Simulation summary

crystal & symmetry & case & observed & method & remark & result \\
\hline
InZn$_4$As$_3$ & #123 & - & - & PET-OMAD-S (machine-learned potential) & - & elastic stiffness coefficient c$_{44}$ 7.55 GPa; Voigt-Reuss-Hill Poisson ratio ν$_{VRH}$ 0.364; longitudinal sound velocity v$_l$ (polycrystalline) 3.264 km s⁻¹; S-wave velocity of the polycrystalline material 1.510 km s⁻¹; Debye temperature from elastic wave velocities 186.9 K \\
Ge$_3$Sn & #187 & - & - & GFN1-xTB (tight binding) & - & elastic stiffness coefficient c$_{44}$ 24.58 GPa \\
InBNAs & #156 & - & - & DFT-PBEsol & - & elastic stiffness coefficient c$_{44}$ 40.12 GPa; Voigt-Reuss-Hill Poisson ratio ν$_{VRH}$ 0.272; longitudinal sound velocity v$_l$ (polycrystalline) 5.871 km s⁻¹; S-wave velocity of the polycrystalline material 3.286 km s⁻¹; Debye temperature from elastic wave velocities 443.6 K \\
Ga$_7$N$_3$As$_3$Sb & #160 & - & - & MACE-MPA-0 (machine-learned potential) & - & elastic stiffness coefficient c$_{44}$ 26.29 GPa \\
Al$_5$P$_2$As$_2$Sb & #160 & - & - & PET-OMAD-S (machine-learned potential) & - & elastic stiffness coefficient c$_{44}$ 31.41 GPa \\
YScN$_2$ & #123 & - & - & DFT-PBEsol & - & elastic stiffness coefficient c$_{44}$ 140.8 GPa; Voigt-Reuss-Hill Poisson ratio ν$_{VRH}$ 0.199; longitudinal sound velocity v$_l$ (polycrystalline) 8.456 km s⁻¹; S-wave velocity of the polycrystalline material 5.186 km s⁻¹; Debye temperature from elastic wave velocities 727.8 K \\
In$_2$GaAlSb$_4$ & #115 & - & - & MACE-MPA-0 (machine-learned potential) & - & elastic stiffness coefficient c$_{44}$ 28.26 GPa; Voigt-Reuss-Hill Poisson ratio ν$_{VRH}$ 0.303; empirical Vickers hardness estimate 3.111 GPa; longitudinal sound velocity v$_l$ (polycrystalline) 3.763 km s⁻¹; S-wave velocity of the polycrystalline material 2.002 km s⁻¹; Debye temperature from elastic wave velocities 207.9 K \\
Ga5Al5C6As2 & P3m1 & - & - & MACE-MPA-0 (machine-learned potential) & - & elastic stiffness coefficient c$_{44}$ 34.15 GPa \\
WTa$_3$ & #123 & - & - & PET-OMat-S (machine-learned potential) & - & elastic stiffness coefficient c$_{44}$ 37.47 GPa; Voigt-Reuss-Hill Poisson ratio ν$_{VRH}$ 0.408; longitudinal sound velocity v$_l$ (polycrystalline) 3.901 km s⁻¹; S-wave velocity of the polycrystalline material 1.534 km s⁻¹; Debye temperature from elastic wave velocities 198.9 K \\
β′-AuZn & - & - & C44 = 54.52 GPa (single crystal, ultrasonic pulse echo) & DFT-PBEsol & - & elastic stiffness coefficient c$_{44}$ 59.20 GPa; Voigt-Reuss-Hill Poisson ratio ν$_{VRH}$ 0.423 \\
TaP & P-6m2 & - & - & PET-OMat-S (machine-learned potential) & - & elastic stiffness coefficient c$_{44}$ 192.7 GPa; Voigt-Reuss-Hill Poisson ratio ν$_{VRH}$ 0.236; longitudinal sound velocity v$_l$ (polycrystalline) 5.760 km s⁻¹; S-wave velocity of the polycrystalline material 3.387 km s⁻¹; Debye temperature from elastic wave velocities 444.1 K \\
GaRu$_2$Al & #225 & in the GaNi$_2$Al lattice & - & DFT-r2SCAN & - & elastic stiffness coefficient c$_{44}$ 206.3 GPa; Voigt-Reuss-Hill Poisson ratio ν$_{VRH}$ 0.308; longitudinal sound velocity v$_l$ (polycrystalline) 7.590 km s⁻¹; S-wave velocity of the polycrystalline material 4.001 km s⁻¹; Debye temperature from elastic wave velocities 585.0 K \\
V2Mo2O11 & R-3m & - & - & MACE-MPA-0+D3(BJ) (machine-learned potential) & - & elastic stiffness coefficient c$_{44}$ 18.08 GPa; Voigt-Reuss-Hill Poisson ratio ν$_{VRH}$ 0.245 \\
HgZn$_3$S$_4$ & #156 & - & - & PET-OMat-S+D3(BJ) (machine-learned potential) & - & elastic stiffness coefficient c$_{44}$ 25.19 GPa; Voigt-Reuss-Hill Poisson ratio ν$_{VRH}$ 0.327; longitudinal sound velocity v$_l$ (polycrystalline) 4.516 km s⁻¹; S-wave velocity of the polycrystalline material 2.290 km s⁻¹; Debye temperature from elastic wave velocities 277.2 K \\
ilmenite-type MgGeO$_3$ & - & - & longitudinal speed of sound = 7.97 km/s (ilmenite structure, polycrystal), transverse speed of sound = 4.21 km/s (ilmenite structure, polycrystal) & PET-OMat-S (machine-learned potential) & - & elastic stiffness coefficient c$_{44}$ 74.73 GPa; Voigt-Reuss-Hill Poisson ratio ν$_{VRH}$ 0.266; longitudinal sound velocity v$_l$ (polycrystalline) 7.719 km s⁻¹; S-wave velocity of the polycrystalline material 4.359 km s⁻¹; Debye temperature from elastic wave velocities 667.7 K \\
WMoSi4 & I41/amd & - & - & MACE-MPA-0 (machine-learned potential) & - & elastic stiffness coefficient c$_{44}$ 169.4 GPa; Voigt-Reuss-Hill Poisson ratio ν$_{VRH}$ 0.223; longitudinal sound velocity v$_l$ (polycrystalline) 8.118 km s⁻¹; S-wave velocity of the polycrystalline material 4.846 km s⁻¹; Debye temperature from elastic wave velocities 670.0 K \\
MnCoNi$_4$Al$_4$ & #99 & - & - & SevenNet-0 (machine-learned potential) & - & elastic stiffness coefficient c$_{44}$ 68.98 GPa \\
Sn$_2$Si$_3$C$_5$ & #160 & - & - & MACE-MPA-0 (machine-learned potential) & - & elastic stiffness coefficient c$_{44}$ 85.23 GPa \\
TiSiC$_2$ & #156 & - & - & MACE-MPA-0 (machine-learned potential) & - & elastic stiffness coefficient c$_{44}$ 51.51 GPa; Voigt-Reuss-Hill Poisson ratio ν$_{VRH}$ 0.317; longitudinal sound velocity v$_l$ (polycrystalline) 8.877 km s⁻¹; S-wave velocity of the polycrystalline material 4.592 km s⁻¹; Debye temperature from elastic wave velocities 669.5 K \\
TlScTe$_2$ & #166 & - & - & DFT-PBE & - & elastic stiffness coefficient c$_{44}$ 24.73 GPa; Voigt-Reuss-Hill Poisson ratio ν$_{VRH}$ 0.247; longitudinal sound velocity v$_l$ (polycrystalline) 3.027 km s⁻¹; S-wave velocity of the polycrystalline material 1.754 km s⁻¹; Debye temperature from elastic wave velocities 182.3 K \\
CuAu-ordered InGaSb$_2$ & #115 & - & - & DFT-r2SCAN & doubtful & elastic stiffness coefficient c$_{44}$ 32.36 GPa; Voigt-Reuss-Hill Poisson ratio ν$_{VRH}$ 0.262; empirical Vickers hardness estimate 3.804 GPa; longitudinal sound velocity v$_l$ (polycrystalline) 3.747 km s⁻¹; S-wave velocity of the polycrystalline material 2.129 km s⁻¹; Debye temperature from elastic wave velocities 222.0 K \\
wurtzite AlAs & #186 & - & AlAs (F-43m): longitudinal speed of sound = 5.7 km/s (approximate, derived from GaAs/AlAs superlattice line frequencies with elastic model, along growth axis, Raman folded acoustic phonons), Debye temperature = 416 K (single crystal); AlAs (sphalerite, F-43m): microindentation hardness = 5 GPa (50 g load); AlAs (zincblende, F-43m): Poisson's ratio = 0.3 & GFN1-xTB (tight binding) & - & elastic stiffness coefficient c$_{44}$ 22.07 GPa; Voigt-Reuss-Hill Poisson ratio ν$_{VRH}$ 0.321; empirical Vickers hardness estimate 4.142 GPa; longitudinal sound velocity v$_l$ (polycrystalline) 5.159 km s⁻¹; S-wave velocity of the polycrystalline material 2.652 km s⁻¹; Debye temperature from elastic wave velocities 317.0 K \\
VSiC$_2$ & #156 & - & - & SevenNet-0 (machine-learned potential) & - & elastic stiffness coefficient c$_{44}$ 41.87 GPa; Voigt-Reuss-Hill Poisson ratio ν$_{VRH}$ 0.373; longitudinal sound velocity v$_l$ (polycrystalline) 8.246 km s⁻¹; S-wave velocity of the polycrystalline material 3.705 km s⁻¹; Debye temperature from elastic wave velocities 564.9 K \\
HfSi$_6$C$_7$ & #160 & - & - & SevenNet-0+D3(BJ) (machine-learned potential) & - & elastic stiffness coefficient c$_{44}$ 44.09 GPa; Voigt-Reuss-Hill Poisson ratio ν$_{VRH}$ 0.338; longitudinal sound velocity v$_l$ (polycrystalline) 8.377 km s⁻¹; S-wave velocity of the polycrystalline material 4.145 km s⁻¹; Debye temperature from elastic wave velocities 623.7 K \\